Formula	Symmetry	System	Method	Calculated bandgap energy [eV]	observed
TaMoCN	P3m1	-	GGA-PBE	0.00	-
zinc-blende ZnS	F-43m	-	GGA-PBE	2.01	band gap = 3.54 eV (zincblende, 300 K, direct)
Ta2Nb3	R-3m	-	GGA-PBE	0.00	-
α-LiAlO2	R-3m	-	GW (G0W0 from PBE)	9.28	-
Sc2InN3	P-3m1	-	optB88-vdW	1.07	-
PtS	P42/mmc	-	GW (G0W0 from PBE)	1.09	optical gap = 0.8 eV (tetragonal, B17, polycrystal)
KO3Cl phase II	R3m	on the lattice of KO3Br	HSE06@PBE	6.84	unstrained KO3Cl (P21/m): band gap = 8.0 eV (reflection and photoemission yield spectra)
PtCuAl	P3m1	-	GGA-PBEsol	0.00	-